We ran DFT-PBEsol on SrMoIr [P4/nmm] and found that its DOS near EF (about ±0.2 eV) is 0.841 states/eV per atom, its GH is 32.40 GPa, its aggregate Young's modulus Y (VRH) is 85.37 GPa, its stiffness matrix element C11 is 179.2 GPa, its stiffness matrix element C12 is 80.69 GPa and its stiffness matrix element C13 is 51.41 GPa. When Hf6PtAl2 [P-62m, #189] (-1% biaxial strain in the (11-20) plane) is calculated with optB86b-vdW, the DOS near EF (about ±0.2 eV) is 0.854 states/eV per atom. When Ta2NbVN4 [P4mm, #99] is calculated with DFT-r2SCAN (remark: not the ground state; doubtful), the DOS near EF (about ±0.2 eV) is 0.544 states/eV per atom. When Cu3AlS4 [I-42m, #121] is calculated with DFT-HSE06, the DOS near EF (about ±0.2 eV) is 0.589 states/eV per atom. When ZrMnPt [P4/nmm, #129] is calculated with AM05 (remark: not the ground state), the DOS near EF (about ±0.2 eV) is 1.035 states/eV per atom, the electron spin polarization in an energy window around EF is -17.00 % and the largest atomic spin magnetic moment is 3.435 Bohr magnetons. We ran BEEF-vdW on ZrNb3C2N2 [P3m1] (on the lattice of TaNb3C2N2) and found that its DOS near EF (about ±0.2 eV) is 0.618 states/eV per atom. We ran r2SCAN+SOC on Pt5Sn2 [P4/mmm, #123] and found that its DOS near EF (about ±0.2 eV) is 0.229 states/eV per atom. When LiSe8 [C2/m, #12] is calculated with rVV10, the DOS near EF (about ±0.2 eV) is 0.292 states/eV per atom. When Sc3TiSn2N2 [P3m1, #156] is calculated with DFT-PBEsol, the DOS near EF (about ±0.2 eV) is 0.386 states/eV per atom, the GH is 83.96 GPa, the aggregate Young's modulus Y (VRH) is 206.2 GPa, the stiffness matrix element C11 is 241.2 GPa, the stiffness matrix element C12 is 78.07 GPa and the stiffness matrix element C13 is 62.16 GPa. When CuMo5 [Cmmm, #65] is calculated with DFT-PBEsol, the DOS near EF (about ±0.2 eV) is 1.092 states/eV per atom. We ran vdW-DF on SrTi2Ir3 [P4/mmm, #123] and found that its DOS near EF (about ±0.2 eV) is 0.598 states/eV per atom. When NbCo4Al [F-43m, #216] (+0.75% uniaxial strain along [001]) is calculated with DFT-PBEsol, the DOS near EF (about ±0.2 eV) is 1.235 states/eV per atom, the energy relative to the unstrained structure is 0.455 meV atom⁻¹ and the longitudinal stress in uniaxial tension (+) or compression (−) is 1.610 GPa. We ran DFT (LDA) on HfSeTe [P3m1, #156] (at 4.5 GPa) and found that its DOS near EF (about ±0.2 eV) is 0.254 states/eV per atom and its Fermi velocity averaged over the Fermi surface is 4.268 10⁵ m/s. We ran SCAN on Ta3V2 [I4/mmm, #139] and found that its DOS near EF (about ±0.2 eV) is 1.591 states/eV per atom. In the lab, TaB2 (P6/mmm) shows a shear modulus of 228 GPa (powder) and a Young's modulus of 550 GPa. We ran DFT-HSE06 on tantalum diboride [Pmmn, #59] and found that its DOS near EF (about ±0.2 eV) is 0.335 states/eV per atom, its GH is 166.4 GPa, its aggregate Young's modulus Y (VRH) is 412.6 GPa, its VRH Poisson's ratio is 0.240, its speed of sound (longitudinal, polycrystalline) is 6.718 km/s and its shear sound speed (polycrystalline) is 3.930 km/s. When Ba2As [Fm-3m, #225] is calculated with rSCAN, the DOS near EF (about ±0.2 eV) is 0.640 states/eV per atom and the Fermi velocity averaged over the Fermi surface is 4.043 10⁵ m/s. When palladium ditelluride [Pnnm, #58] is calculated with DFT-HSE06 (remark: doubtful: it relaxed to a cell whose proportions differ from the given one's by over 8%), the DOS near EF (about ±0.2 eV) is 0.294 states/eV per atom. We ran DFT-r2SCAN on GeSiC [Imm2, #44] (+3% uniaxial strain along [100]) and found that its DOS near EF (about ±0.2 eV) is 0.015 states/eV per atom, its energy relative to the unstrained structure is 10.08 meV atom⁻¹ and its longitudinal stress in uniaxial tension (+) or compression (−) is 7.500 GPa. When HfZn2 [P6/mmm, #191] is calculated with TM, the DOS near EF (about ±0.2 eV) is 0.622 states/eV per atom and the Fermi velocity averaged over the Fermi surface is 4.638 10⁵ m/s. We ran r2SCAN+rVV10 on NiAg3 [I4/mmm, #139] and found that its DOS near EF (about ±0.2 eV) is 0.455 states/eV per atom and its Fermi velocity averaged over the Fermi surface is 6.049 10⁵ m/s. We ran vdW-DF-C09 on AgCuIn2Bi2 [F222, #22] and found that its DOS near EF (about ±0.2 eV) is 0.392 states/eV per atom. When WRuSiGe3 [Cm, #8] is calculated with HISS+SOC, the DOS near EF (about ±0.2 eV) is 0.261 states/eV per atom. When LaCu2Ga3 [P6/mmm] (+1.6% biaxial strain in the (10-10) plane, other dimensions held) is calculated with r2SCAN+SOC, the DOS near EF (about ±0.2 eV) is 0.287 states/eV per atom, the energy relative to the unstrained structure is 6.101 meV atom⁻¹ and the average in-plane normal stress (+ tensile, − compressive) is 3.394 GPa. When MoCuNi2 [I-4m2] is calculated with AM05, the DOS near EF (about ±0.2 eV) is 1.038 states/eV per atom and the Fermi velocity averaged over the Fermi surface is 2.178 10⁵ m/s.